Measurements on ZnSe (F-43m) find an electron mass of 0.14 m_e (298 K). With GGA-PBEsol, we obtain for wurtzite ZnSe (P63mc) an electron band mass of 0.10 m₀. With LAK, we obtain for MgSiPAs (R3m) (biaxially strained by +3% in the (0001) plane) (remark: doubtful) an E_strained − E_unstrained of 15.31 meV/atom. Calculations on Mg2NiCd2Zn (F222) (+1% uniaxial strain along [100]) with GGA-PBEsol yield a mean atomic volume of 17.6 Å³/atom. Calculations on InAl2As3 (P3m1) (-3% biaxial strain in the (0001) plane) with MACE-MPA-0 (machine-learned potential) yield a mean atomic volume of 24.2 Å³/atom. With GGA-PBEsol, we obtain for Ta2Nb2VN5 (C2/m) an a-axis length of 10.16 Å, a lattice constant b of 3.045 Å, a c of 7.520 Å, a D_calc of 10.93 g/cm³, a nearest-neighbor distance averaged over all atoms of 2.127 Å and an angle between the a and c axes of the conventional cell of 119.1 degrees. Calculations on Hf3ZrS8 (P-42m) with GGA-PBEsol yield a mean atomic volume of 19.7 Å³/atom. Experiment gives ZnCl2 (P21/c) at ambient pressure a volume of 25.10 Å³/atom (diffraction). With PET-MAD-S 1.6+D3(BJ) (machine-learned potential), we obtain for ZnCl2 (R-3m) (P = 1.5 GPa) a mean atomic volume of 20.0 Å³/atom. With GGA-PBE, we obtain for HgZnTe2 (P3m1) a D_calc of 6.533 g/cm³, a nearest-neighbor distance averaged over all atoms of 2.737 Å, an a-axis length of 4.525 Å, a c of 7.471 Å and a mean distance d_avg of the 4 nearest atoms from the Hg site of 2.845 Å.